Calculated properties

formula, space group, case, experimental value, theory, remark, result
Al3Ga2Sb5, "Cm, No. 8", "Si dopant on a Ga site (Si_Ga) (site 1 of 2), 1 in 6", -, r2SCAN meta-GGA, -, lattice constant a 7.567 Å; lattice constant b 4.376 Å; lattice constant c 17.92 Å; mean distance from the doped site to its 4 nearest neighbours 2.656 Å; change in volume per atom 0.355 %
Zn2As3I, "C2/c, No. 15", "(001)-oriented surface, 3.9 Å film", -, HSE06@PBE, -, ionization potential 5.43 eV
rock-salt AlSb, -, -, AlSb (F-43m): volume 28.86 Å³/atom (diffraction), GGA-PBEsol, -, volume 23.1 Å³ per atom
TiHfN, "Pmn2_1, No. 31", -, -, PET-MAD-S 1.6 (machine-learned potential), -, volume 13.8 Å³ per atom
HfTi3CN3, "P4/mmm, No. 123", "S dopant on a N site (S_N) (next to 6 Ti), 1 in 12", -, GGA-PBE, -, substitution energy 1.28 eV
Mg2AlIn, P2/m, "neutral Al interstitial, 32-atom cell, from the pure elements", -, DFT-LDA, doubtful: it includes the strain energy of another functional's geometry, defect formation energy 0.82 eV
GaIn3Se3S, "P3m1, No. 156", -, -, rev-vdW-DF2, -, theoretical widest gap near the Fermi level 0.291 eV; theoretical gap between filled and empty levels 0.291 eV
A15 Nb3Ge, -, -, -, r2SCAN+rVV10, "doubtful: the average over energy may be far from the value at the Fermi level itself, and can even change the other way", density of states within about 0.4 eV of the Fermi level 1.026 states/eV per atom
SnPtS, "P2_13, No. 198", "(001)-oriented surface, 9.2 Å film", -, GGA-PBE, -, theoretical band gap 0.55 eV
α-SnO, "P4/nmm, No. 129", "2D sheet, 1 layer", bulk SnO (P4/nmm): smallest direct gap 2.27 eV, DFT-LDA, -, theoretical smallest direct gap 3.267 eV
CuAl, "R-3m, No. 166", "(11-20)-oriented surface, 8.3 Å film", -, r2SCAN meta-GGA, -, work function 4.54 eV
InAlSc2N4, "Cm, No. 8", -, -, GGA-PBEsol, -, volume 10.8 Å³ per atom
KTaO3, Pm-3m, "As substituting for O, 1 in 24", -, GGA-PBEsol, doubtful: a label or description may not fit the structure that was computed, mean distance from the doped site to its 2 nearest neighbours 2.461 Å; change in volume per atom 8.598 %
MnFeNi2, I-4m2, "(100) surface, 5.2 Å film", -, GGA-PBE, not the ground state, density of states within about 0.2 eV of the Fermi level 1.102 states/eV per atom; spin polarisation near the Fermi level -26.39 %; largest spin moment on one atom 3.834 μB
Ba2Sr2Hf3ZrO12, P4mm, -, -, HSE06@PBE, -, theoretical band gap 5.35 eV
ScAlN2, P3m1, "(11-20) surface, 10.0 Å film", -, GGA-PBEsol, -, surface energy 1.54 J/m²
hcp Ag, "P6_3/mmc, No. 194", "(0001)-oriented surface, 9.5 Å film", -, DFT-LDA, -, density of states within about 0.2 eV of the Fermi level 0.302 states/eV per atom
PdPtSe4, "P2/m, No. 10", "neutral missing Pt atom (v_Pt), 24-atom cell, from the pure elements", -, r2SCAN meta-GGA, doubtful: it includes the strain energy of another functional's geometry, defect formation energy 2.80 eV
orthorhombic AlYO3, -, "(100)-oriented surface, 5.3 Å film", -, GGA-PBEsol, -, mean distance to the nearest neighbour 1.911 Å; distance between the film's outermost nuclei 4.485 Å; shortest distance between two atoms 1.814 Å
Ge2Si3, "C2/m, No. 12", -, -, GGA-PBEsol, -, theoretical widest gap near the Fermi level 0.418 eV; theoretical gap between filled and empty levels 0.418 eV
B2 AgSc, "Pm-3m, No. 221", -, a = 3.412 Å (experimental lattice constant quoted from earlier work), GGA-PBE, -, lattice constant a 3.439 Å; density 6.240 g/cm³; mean distance to the nearest neighbour 2.978 Å; mean distance from Sc to its 8 nearest neighbours 2.978 Å
Si2CGe, Cm, "neutral Si vacancy (site 6 of 6), 24-atom cell", -, GGA-PBEsol, -, largest shift of a host atom 0.554 Å
diamond cubic Si, "Fd-3m, No. 227", "(001)-oriented surface, 13.7 Å film, hydrogen-capped", -, WC, -, electron affinity 3.97 eV
BiSb3Se6, "Cm, No. 8", "2D sheet, 1 layer", -, HSE06@PBE, -, electron affinity 4.70 eV